Calculations on α-AlF3 [R-3c] (at 8 GPa) with PET-OMAD-S+D3(BJ) (machine-learned potential) yield a volume per atom of 9 Å³/atom. Experimentally, AlF3 (R-3c) at ambient pressure has a volume of 10.92 Å³/atom (diffraction).
Calculations on TiSi$_3$O$_8$ [P2/m] with PBE yield a volume per atom of 9 Å³/atom.